Simulation summary

* CaMgRuH6 (F-43m): mTASK computed widest DOS gap near the Fermi level EF 4.230 eV, computed highest occupied to lowest unoccupied eigenvalue gap 4.230 eV
* monoclinic Al1 Ga2 P3 (No. 8), neutral P vacancy (site 4 of 6), periodic cell with 36 atoms: DD-r2SCANH computed widest DOS gap near the Fermi level EF 0.973 eV, computed highest occupied to lowest unoccupied eigenvalue gap 0.493 eV, cell spin magnetic moment 1 Bohr magnetons, maximum spin magnetic moment on a single atom 0.198 Bohr magnetons
* orthorhombic Br4 Cs1 Li2 Rb1 (No. 38), S-on-Br substitution (site 2 of 3), 1-in-16 replacement: HISS (remark: doubtful) computed widest DOS gap near the Fermi level EF 2.897 eV
* wolframite-type scandium niobate, K-on-Sc substitution, 1-in-8 replacement: DFT-HSE06 computed widest DOS gap near the Fermi level EF 2.600 eV, computed highest occupied to lowest unoccupied eigenvalue gap 2.600 eV, cell spin magnetic moment 2 Bohr magnetons, maximum spin magnetic moment on a single atom 0.495 Bohr magnetons [experiment: undoped ScNbO4 (monoclinic wolframite-type, P2/c): band gap 4.8 eV (powder, UV-vis diffuse reflectance)]
* monoclinic Cd3 Mg1 O6 Zn2 (No. 6), La-on-Mg substitution, 1-in-4 replacement: DFT-PBEsol computed widest DOS gap near the Fermi level EF 0.230 eV, computed highest occupied to lowest unoccupied eigenvalue gap 0.000 eV
* monoclinic F7 H1 K2 Ti1 (No. 11), Cl-on-F substitution (site 2 of 5), 1-in-28 replacement: DD-r2SCANH computed widest DOS gap near the Fermi level EF 8.812 eV, computed highest occupied to lowest unoccupied eigenvalue gap 8.812 eV
* tetragonal Ge1 Si1 Sn2 (No. 122), neutral Ge-on-Sn antisite, periodic cell with 32 atoms: LAK computed widest DOS gap near the Fermi level EF 0.575 eV, computed highest occupied to lowest unoccupied eigenvalue gap 0.575 eV
* monoclinic mercury(II) oxide (HgO) (No. 15): HSEsol computed widest DOS gap near the Fermi level EF 2.490 eV, computed highest occupied to lowest unoccupied eigenvalue gap 2.490 eV [experiment: HgO (montroydite, Pnma): band gap 1.9 eV]
* monoclinic Al1 Ga3 Sb4 (No. 6): DFT-HSE06 computed widest DOS gap near the Fermi level EF 0.759 eV, computed highest occupied to lowest unoccupied eigenvalue gap 0.759 eV
* monoclinic As2 Ga3 In1 Sb2 (No. 5): r2SCAN0 computed widest DOS gap near the Fermi level EF 1.690 eV, computed highest occupied to lowest unoccupied eigenvalue gap 1.690 eV
* monoclinic Cl2 Mn2 S1 (No. 12), neutral S vacancy, periodic cell with 30 atoms: DFT-HSE06 computed widest DOS gap near the Fermi level EF 1.704 eV, computed highest occupied to lowest unoccupied eigenvalue gap 1.704 eV, cell spin magnetic moment 0.000 Bohr magnetons, maximum spin magnetic moment on a single atom 4.541 Bohr magnetons
* triclinic Li1 Na3 O5 W1 (No. 2), neutral Na-on-Li antisite, periodic cell with 40 atoms: DD-PBE0 computed widest DOS gap near the Fermi level EF 6.538 eV, computed highest occupied to lowest unoccupied eigenvalue gap 6.538 eV
* triclinic Br2 Hf1 I2 (No. 2), Te-on-I substitution, 1-in-12 replacement: HSE06+D3(BJ) computed widest DOS gap near the Fermi level EF 1.637 eV, computed highest occupied to lowest unoccupied eigenvalue gap 1.406 eV, cell spin magnetic moment 1 Bohr magnetons, maximum spin magnetic moment on a single atom 0.539 Bohr magnetons
* beta-MgMoO4 (C2/m), Na substituting for Mg (site 1 of 2), 1 in 8: DFT-HSE06 computed widest DOS gap near the Fermi level EF 3.095 eV, computed highest occupied to lowest unoccupied eigenvalue gap 1.833 eV, cell spin magnetic moment 1 Bohr magnetons, maximum spin magnetic moment on a single atom 0.415 Bohr magnetons [experiment: undoped MgMoO4 (C2/m): band gap 4.97 eV (single crystal, optical absorption edge)]
* rhombohedral Ge1 In2 O6 Zn1 (No. 146), Cd-on-In substitution (site 1 of 2), 1-in-8 replacement: DFT-r2SCAN computed widest DOS gap near the Fermi level EF 1.912 eV, computed highest occupied to lowest unoccupied eigenvalue gap 0.000 eV
* orthorhombic manganese difluoride (MnF2) (No. 60), neutral F vacancy, periodic cell with 24 atoms: DFT-HSE06 computed widest DOS gap near the Fermi level EF 2.259 eV, computed highest occupied to lowest unoccupied eigenvalue gap 1.272 eV, cell spin magnetic moment 1 Bohr magnetons, maximum spin magnetic moment on a single atom 4.509 Bohr magnetons [experiment: undoped MnF2 (rutile, P42/mnm): band gap 9.0 eV]
* ScInAl2N4 (Pmm2), neutral In-on-Al antisite (site 2 of 2), 32-atom cell: DFT-PBEsol computed widest DOS gap near the Fermi level EF 1.892 eV, computed highest occupied to lowest unoccupied eigenvalue gap 1.892 eV
* 2H-SiC (P63mc), Pb substituting for Si, 2.78% Pb: GFN1-xTB (tight binding) computed widest DOS gap near the Fermi level EF 2.700 eV, computed highest occupied to lowest unoccupied eigenvalue gap 2.700 eV [experiment: undoped SiC (2H, P63mc): band gap 3.2 eV]
* orthorhombic sodium aurate (NaAuO2) (No. 63), Ni-on-Au substitution, 1-in-8 replacement: DFT-HSE06 (remark: doubtful) computed widest DOS gap near the Fermi level EF 2.211 eV
* trigonal Al4 Ga4 Se5 Te3 (No. 156), P-on-Se substitution (site 2 of 5), 1-in-20 replacement: HSE06+D3(BJ) computed widest DOS gap near the Fermi level EF 1.169 eV, computed highest occupied to lowest unoccupied eigenvalue gap 0.160 eV
* minium (lead(II,IV) oxide), P-on-O substitution (site 2 of 2), 1-in-16 replacement: DFT-HSE06 computed widest DOS gap near the Fermi level EF 1.163 eV, computed highest occupied to lowest unoccupied eigenvalue gap 1.163 eV, cell spin magnetic moment 1 Bohr magnetons, maximum spin magnetic moment on a single atom 0.348 Bohr magnetons [experiment: undoped Pb3O4 (P42/mbc): band gap 2.1 eV (diffuse reflectance spectroscopy)]
* orthorhombic Ag3 Se2 Ta1 Te2 (No. 35), neutral Ta vacancy, periodic cell with 32 atoms: HISS (remark: doubtful: the moment doesn't fit the electron count, so bands are partly filled on this k-mesh) computed widest DOS gap near the Fermi level EF 0.975 eV, computed highest occupied to lowest unoccupied eigenvalue gap 0.000 eV, cell spin magnetic moment 2.252 Bohr magnetons, maximum spin magnetic moment on a single atom 0.564 Bohr magnetons
* monoclinic La1 Na2 Se4 Y1 (No. 10): r2SCAN+D3(BJ) computed widest DOS gap near the Fermi level EF 2.396 eV, computed highest occupied to lowest unoccupied eigenvalue gap 2.396 eV
* SrCeN2 (R-3m): DFT-HSE06 computed widest DOS gap near the Fermi level EF 2.071 eV, computed highest occupied to lowest unoccupied eigenvalue gap 2.071 eV
* scheelite hafnium germanate: vdW-DF computed widest DOS gap near the Fermi level EF 4.356 eV, computed highest occupied to lowest unoccupied eigenvalue gap 4.356 eV
* InGa3PSb3 (Amm2), Te substituting for Sb (next to 3 Ga and 1 In), 1 in 12: DFT-HSE06 computed widest DOS gap near the Fermi level EF 0.460 eV, computed highest occupied to lowest unoccupied eigenvalue gap 0.000 eV
* CuIn4AlSe8 (P-42m): evGW@r2SCAN computed widest DOS gap near the Fermi level EF 0.914 eV, computed highest occupied to lowest unoccupied eigenvalue gap 0.914 eV
* monoclinic Al6 As5 P1 (No. 5), neutral As vacancy (site 3 of 3), periodic cell with 48 atoms: DFT-HSE06 computed widest DOS gap near the Fermi level EF 0.630 eV, computed highest occupied to lowest unoccupied eigenvalue gap 0.517 eV, cell spin magnetic moment 1 Bohr magnetons, maximum spin magnetic moment on a single atom 0.078 Bohr magnetons
* Li2MgI4 (Cmmm): DFT-HSE06 computed widest DOS gap near the Fermi level EF 4.414 eV, computed highest occupied to lowest unoccupied eigenvalue gap 4.414 eV
* monoclinic Ag3 O8 Pd1 Sc3 (No. 12), Hg-on-Ag substitution (site 2 of 2), 1-in-6 replacement: DFT-r2SCAN computed widest DOS gap near the Fermi level EF 0.613 eV, computed highest occupied to lowest unoccupied eigenvalue gap 0.000 eV
* monoclinic B1 Rb1 S3 (No. 14): DFT-HSE06 computed widest DOS gap near the Fermi level EF 3.488 eV, computed highest occupied to lowest unoccupied eigenvalue gap 3.488 eV
* trigonal Br2 I4 Sn3 (No. 164), neutral I vacancy (site 2 of 2), periodic cell with 36 atoms: DFT-HSE06 computed widest DOS gap near the Fermi level EF 0.618 eV, computed highest occupied to lowest unoccupied eigenvalue gap 0.419 eV, cell spin magnetic moment 1 Bohr magnetons, maximum spin magnetic moment on a single atom 0.124 Bohr magnetons